Simulation summary

Task: estimate the DFT (r2SCAN) result for rhombohedral AgSCN [R3m].
Answer: atomic volume 23 Å³ per atom
In the lab, AgSCN (C2/c) shows a volume of 18.00 Å³/atom (293 K, diffraction).

Q: What does the study of adsorption in HSE06+D4 (starting from r²SCAN's structures) give for orthorhombic Cu2SiS3(100) [Imm2] (remark: at this coverage)?
A: The energy of adsorption of OH from the D4-corrected HSE06 hybrid functional is -0.87 eV and the HSE06-D4 adsorption energy of O relative to that of OH is 2.31 eV.

Task: estimate the DFT (r2SCAN) result for orthorhombic HfTaB2 [Amm2].
Answer: elongation of the Wulff polyhedron 1.1, equilibrium crystal shape (ECS) flatness 1.05, relative area of the most exposed facet family in the Wulff construction 38 %, weighted surface energy γ̄ (Wulff shape) 3.113 J/m^2, ΔE_f (5 nm particle) -0.537 eV per atom and sphericity of the Wulff shape 0.94

Task: estimate the r²SCAN+rVV10 result for tetragonal AgCuZnGeTe4 [I-4].
Answer: magnetization M 0.0 μB per atom